Zn2Cd2S2SeTe (Amm2); Stillinger-Weber (force field); min. optical phonon freq. at Γ (imag. as negative) 75.13 cm-1
BaNiBiO6 (P312); SevenNet-0 (machine-learned potential); min. optical phonon freq. at Γ (imag. as negative) 86.56 cm-1
AlPS2Se2 (P1, No. 1); r2SCAN; min. optical phonon freq. at Γ (imag. as negative) 76.15 cm-1; orientationally averaged electronic relative permittivity ε_r,∞ 5.279; mean long-wavelength refractive index 2.298
Hf4SnS10 (C2/m, No. 12); PET-OMAD-S+D3(BJ) (machine-learned potential); min. optical phonon freq. at Γ (imag. as negative) 38.05 cm-1
Sb2B2P3As (P3m1); HSE06; min. optical phonon freq. at Γ (imag. as negative) 15.69 cm-1
MoRhCo6 (P4/mmm, No. 123); PET-OMat-S (machine-learned potential); min. optical phonon freq. at Γ (imag. as negative) 140.2 cm-1
ordered Ga0.25Al0.75As (R3m, No. 160), -3% biaxial strain in the (0001) plane, other dimensions held; PBEsol; min. optical phonon freq. at Γ (imag. as negative) 51.27 cm-1
ordered Al2Te0.5Se2.5 (C2, No. 5); MACE-MPA-0 (machine-learned potential); min. optical phonon freq. at Γ (imag. as negative) 75.20 cm-1
TiTa2Mo (P4/mmm, No. 123); EAM (force field); min. optical phonon freq. at Γ (imag. as negative) 103.2 cm-1
Cs4MoS4 (P-43m, No. 215); MACE-MPA-0 (machine-learned potential); min. optical phonon freq. at Γ (imag. as negative) 39.57 cm-1
Cd4HfSiO8 (P2/m, No. 10); MACE-MPA-0 (machine-learned potential); min. optical phonon freq. at Γ (imag. as negative) -208.5 cm-1
C4I2F6Te (C2/c, No. 15); rVV10; min. optical phonon freq. at Γ (imag. as negative) 21.85 cm-1
La4AsSe7 (P-4m2, No. 115); PBEsol; min. optical phonon freq. at Γ (imag. as negative) 39.82 cm-1
CeFe3B2 (P6/mmm); PET-OMat-S (machine-learned potential); min. optical phonon freq. at Γ (imag. as negative) 99.93 cm-1
C10H2F4O2S (P-1, No. 2); r2SCAN+D3(BJ); min. optical phonon freq. at Γ (imag. as negative) 45.18 cm-1
PtNi5Si6 (Pmm2, No. 25); r2SCAN; min. optical phonon freq. at Γ (imag. as negative) 76.95 cm-1
HfNb2N (P4/nmm, No. 129); r2SCAN; min. optical phonon freq. at Γ (imag. as negative) 69.84 cm-1
vacancy-ordered double perovskite rubidium hexachloroplatinate(IV); r2SCAN+D3(BJ)-ATM; min. optical phonon freq. at Γ (imag. as negative) 55.23 cm-1; orientationally averaged electronic relative permittivity ε_r,∞ 3.204; mean long-wavelength refractive index 1.790; birefringence n_∥ − n_⊥ relative to the optic axis 0.000; vs expt.: refractive index = 1.817 (powder, at 589 nm, grain immersion in white light)
LiAlTiSe4 (I-4); SevenNet-l3i5+D3(BJ) (machine-learned potential); min. optical phonon freq. at Γ (imag. as negative) 64.58 cm-1
Hf2Co3Si (P63/mmc, No. 194); MACE-MPA-0 (machine-learned potential); min. optical phonon freq. at Γ (imag. as negative) 71.36 cm-1
MoCu8 (I4/mmm, No. 139); GFN1-xTB (tight binding); min. optical phonon freq. at Γ (imag. as negative) -37.99 cm-1
Ta6TiV3Ag2 (I4mm, No. 107); MACE-MPA-0 (machine-learned potential) (remark: doubtful: it relaxed to a cell whose proportions differ from the given one's by over 8%); min. optical phonon freq. at Γ (imag. as negative) 53.40 cm-1
C18H14O2Se2 (P-1, No. 2); rVV10; min. optical phonon freq. at Γ (imag. as negative) 43.37 cm-1
CoPdN3 (R3c, No. 161); PET-OMAD-S (machine-learned potential); min. optical phonon freq. at Γ (imag. as negative) 197.0 cm-1
Fe3Mn2 (I4/mmm); MEAM (force field); min. optical phonon freq. at Γ (imag. as negative) 157.3 cm-1
SrPtSn (P213); MACE-MPA-0 (machine-learned potential); min. optical phonon freq. at Γ (imag. as negative) 34.36 cm-1
Lu4PAsSb2 (P2/m); PET-OMAD-S (machine-learned potential); min. optical phonon freq. at Γ (imag. as negative) 32.15 cm-1
Ga3AlBAs5 (R3m); PET-OMAD-S (machine-learned potential); min. optical phonon freq. at Γ (imag. as negative) 43.11 cm-1
FeNiLi2 (P4mm); PBEsol; min. optical phonon freq. at Γ (imag. as negative) 153.6 cm-1
AgCu7 (Fm-3m); GFN1-xTB (tight binding); min. optical phonon freq. at Γ (imag. as negative) 67.03 cm-1
ZrNb2WC4 (R3m, No. 160); PBEsol; min. optical phonon freq. at Γ (imag. as negative) 87.38 cm-1
SrCdS2O8 (R-3, No. 148); SevenNet-l3i5 (machine-learned potential); min. optical phonon freq. at Γ (imag. as negative) 55.03 cm-1